K4MnSCl4 (P3m1, trigonal); r2SCAN+rVV10; net magnetic moment μ 0.00 Bohr magnetons per atom
AlSbO3 (P-31m, trigonal); PBE; computed Eg^dir 3.87 eV
TaNiP (P-62m, hexagonal); PBE; formation energy from the elements -0.72 eV atom⁻¹
PuPtAu (Imma, orthorhombic); PBE; maximum local moment m_max 5.28 μB; saturation magnetic polarisation Js 1.11 T; Fermi-level spin polarization magnitude 92 %; energy of the lowest non-ferromagnetic order relative to the ferromagnetic state 11 meV per magnetic atom
Tl2Pt3S4 (Fmmm, orthorhombic); r2SCAN+rVV10; formation energy from the elements -0.42 eV atom⁻¹
Ba3Mn9Sb2As6 (Imm2, orthorhombic); r2SCAN+rVV10; atomic volume 23.4 Å³ per atom
BiBe2F7 (C2/m); r2SCAN; net magnetic moment μ 0.00 Bohr magnetons per atom
NaEuMo2O8 (sodium europium molybdate) (P-3m1, trigonal); the Hubbard-I limit (on PBEsol, with multiplets scaled to measurement); CT energy (filled bands → 4f) 3.6 eV; Hubbard-I lanthanide valency 3
Ta2Re (P-3m1, trigonal); r2SCAN; crystal density 18.20 g/cm3; E_coh 8.11 eV atom⁻¹; DOS at the Fermi level 0.49 per eV per atom
Cs4Zn2TeS3 (Cm, monoclinic); r2SCAN+rVV10; formation energy from the elements -1.22 eV atom⁻¹
Li4SiO3(O2) (P21/m, monoclinic); r2SCAN; crystal density 2.41 g/cm3; signed distance to the hull of all other phases (positive above) 109 meV per atom; E_coh 4.71 eV atom⁻¹
Li2NiMnO4 (P2/c, monoclinic); PBE; crystal density 4.54 g/cm3; signed distance to the hull of all other phases (positive above) 58 meV per atom; E_coh 4.70 eV atom⁻¹
V2RhIr (Pmmm, orthorhombic); r2SCAN; formation energy from the elements -0.53 eV atom⁻¹
Pb2FeTaO6 (lead iron tantalate) (C2, monoclinic); r2SCAN+U; maximum local moment m_max 3.69 μB; saturation magnetic polarisation Js 0.00 T; Fermi-level spin polarization magnitude 0.0 %; energy of the lowest non-ferromagnetic order relative to the ferromagnetic state -11 meV per magnetic atom; vs experiment: Pb2FeTaO6 (alloy, R3m): ordered moment = 3.08 μB (for Fe, 10 K, neutron powder diffraction)
La2Ti4O11 (C2/m, monoclinic); r2SCAN; net magnetic moment μ 0.00 Bohr magnetons per atom
Rb2CoPdF6 (Fm-3m, cubic); r2SCAN+U; formation energy from the elements -2.38 eV atom⁻¹
RhTeCl (P63/mmc, hexagonal); r2SCAN+rVV10; formation energy from the elements -0.68 eV atom⁻¹
Mn2Cu3Ge3 (P63/mcm, hexagonal); r2SCAN; net magnetic moment μ 0.00 Bohr magnetons per atom
BaHfN2 (P4/nmm, tetragonal); HSE06; computed Eg^dir 2.32 eV; vs experiment: smallest direct gap = 2.18 eV (298 K, diffuse reflectance)
Li3LuO3 (Pm-3m, cubic); DD-RSH-CAM with spin-orbit coupling; computed DD-RSH-CAM Eg(min. direct) − Eg(fundamental) 0.15 eV
KCr5Te6Se2 (C2/m, monoclinic); r2SCAN; net magnetic moment μ 1.07 Bohr magnetons per atom
Fe7RhN (I-4m2, tetragonal); r2SCAN; signed distance to the hull of all other phases (positive above) 33 meV per atom; DOS at the Fermi level 0.50 per eV per atom
Cs7NaSi8 (Pa-3); r2SCAN; net magnetic moment μ 0.00 Bohr magnetons per atom
ThTa2O7 (C2/m, monoclinic); r2SCAN; formation energy from the elements -3.44 eV atom⁻¹